Computed values

monoclinic MnAg2Au6Cu2 (C2/m) / HSE06 / electronic DOS in a window of about ±0.4 eV centered on the Fermi energy 0.233 states/eV per atom / spin polarization near the Fermi level -3.82 % / maximum site-projected spin moment 4.497 μ_B
hexagonal U2Co3Si (P6_3/mmc), (10-10) surface plane, d_slab = 4.4 Å / rVV10 / electronic DOS in a window of about ±0.2 eV centered on the Fermi energy 1.740 states/eV per atom / spin polarization near the Fermi level 44.04 % / maximum site-projected spin moment 1.698 μ_B
LiBeAs (P63mc) / PBEsol / cell volume per atom 13.1 Å^3/atom; vs lab value: LiBeAs (P4/nmm): volume = 14.57 Å³/atom (diffraction)
monoclinic KAuCl2 (C2/m), (100) surface plane, d_slab = 4.1 Å / HISS+SOC / calculated bandgap 5.57 eV
cubic SrPtGe (P2_13) / PBEsol / electronic DOS in a window of about ±0.4 eV centered on the Fermi energy 0.274 states/eV per atom
monoclinic Sn2PtS6 (C2/m), 2D sheet, 1-layer-thick film / optB86b-vdW (remark: doubtful: it includes the strain energy of another functional's geometry) / formation energy from the elements -0.48 eV atom⁻¹
TiVW (P4/nmm), (100) surface, 7.7 Å film / PBEsol / electronic DOS in a window of about ±0.2 eV centered on the Fermi energy 0.984 states/eV per atom
tetragonal Ta3S2 (I4/mmm), neutral C at an interstitial site (C_{i}), 25-atom supercell / HSE06+D3(BJ) / electronic DOS in a window of about ±0.4 eV centered on the Fermi energy 0.348 states/eV per atom
tetragonal HfPdZn4 (P4/mmm), (110) surface plane, d_slab = 10.6 Å / r2SCAN+SOC / work function 4.33 eV
monoclinic Zn6S5Se (C2), (100) surface plane, d_slab = 11.5 Å / HSE06 / specific surface energy 0.47 J/m²
PdAs2O6 (P-31m), (11-20) surface, 4.9 Å film / r2SCAN / CBM depth below vacuum 5.66 eV
monoclinic IrSbAs (P2_1/c), (001) surface plane, d_slab = 5.9 Å / HSE06 / calculated bandgap 0.00 eV; vs lab value: bulk IrSbAs (phase not stated): band gap = 0.4 eV (ceramic, approximate thermal gap, sintered sample, data up to 800 K, resistivity versus temperature)
monoclinic GaBPSb (Cm) / WC / electronic DOS in a window of about ±0.4 eV centered on the Fermi energy 0.070 states/eV per atom
tetragonal Ir4Ni (I4/m), (100) surface plane, d_slab = 6.0 Å / PBEsol+DMFT / long-time d-shell moment in the paramagnet (maximum over sites) 0.139 μ_B / maximum short-time (τ = 0) d-shell moment 1.066 μ_B / quasiparticle mass renormalisation 1.108
tetragonal ZrIn2Al (I4/mmm), (100) surface plane, d_slab = 4.1 Å / r2SCAN / nearest-neighbor distance averaged over all atoms 2.885 Å / film thickness (nucleus to nucleus) 2.212 Å / min. internuclear distance 2.740 Å
rhombohedral Cd4SnS4Se (R3m), neutral Cd vacancy (VCd) (site 1 of 4), 30-atom supercell, referenced to the pure elements / TM (remark: doubtful: it includes the strain energy of another functional's geometry) / defect formation energy 1.09 eV
tetragonal Mn3Ni2 (P4/mmm), (101) surface plane, d_slab = 10.8 Å / AM05 / net spin moment 2.51 μB per atom
monoclinic Mn2PdPtTe8 (C2/m) / PBEsol+DMFT / long-time d-shell moment in the paramagnet (maximum over sites) 2.876 μ_B / maximum short-time (τ = 0) d-shell moment 3.155 μ_B
Mg4La2PdPt (Amm2) / LDA (remark: doubtful: it includes the strain energy of another functional's geometry) / formation energy from the elements -0.59 eV atom⁻¹
rhombohedral Nb2Ru3Sn2 (R3m), neutral Sn vacancy (VSn) (13-fold site), 28-atom supercell, referenced to the pure elements / r2SCAN / defect formation energy 4.45 eV
tetragonal In4GaAs4Sb (I-4m2), (100) surface plane, d_slab = 8.6 Å / r2SCAN / ionisation energy 4.86 eV
HfZr2 (Cmcm), (001) surface, 12.7 Å film / GAM / electronic DOS in a window of about ±0.2 eV centered on the Fermi energy 1.356 states/eV per atom
HfCoGe2 (P4/nmm), (101) surface, 10.4 Å film / GAM / electronic DOS in a window of about ±0.2 eV centered on the Fermi energy 0.663 states/eV per atom
monoclinic Hf2Sn2S5Se3 (Pm) / rev-vdW-DF2 / formation energy from the elements -1.00 eV atom⁻¹
monoclinic Cu2HgGeSTe3 (Cm), (010) surface plane, d_slab = 4.2 Å / PBEsol / ionisation energy 5.22 eV
orthorhombic BaYAgTe3 (Cmcm), Sr substitutional on Ba (SrBa), 1-in-6 replacement / HSE06 / substitution energy 0.49 eV
tetragonal PdAl4Si (I4_1/amd), (110) surface plane, d_slab = 4.2 Å / LDA (remark: doubtful: it includes the strain energy of another functional's geometry) / specific surface energy 1.35 J/m²
orthorhombic NiTi (Pnma) / r2SCAN+rVV10 / calculated bandgap 0.00 eV; vs lab value: NiTi (phase not stated): band gap = 0 eV (metallic, no gap)
rhombohedral Ta5Nb2C7 (R-3m), Cl substitutional on C (ClC) (site 3 of 4), with 4.76% chlorine / r2SCAN / length of lattice vector a 3.191 Å / lattice constant c 54.68 Å / mean distance between the dopant and its 6 nearest neighbours 2.584 Å / per-atom volume change ΔV/V_0 3.028 %
ilmenite-type zinc metatitanate (R-3), C substitutional on O (CO), 1-in-24 replacement / HSE06 / length of lattice vector a 5.080 Å / lattice constant c 14.04 Å / mean distance between the dopant and its 4 nearest neighbours 2.136 Å / per-atom volume change ΔV/V_0 1.256 %
monoclinic W2ReS3Se3 (Cm), 2D sheet, thickness of 2 layers / HSE06+D3(BJ) / calculated bandgap 0.00 eV
tetragonal Mg4TiPt5 (P4/mmm), (110) surface plane, d_slab = 8.3 Å / HSE06 / electronic DOS in a window of about ±0.2 eV centered on the Fermi energy 0.334 states/eV per atom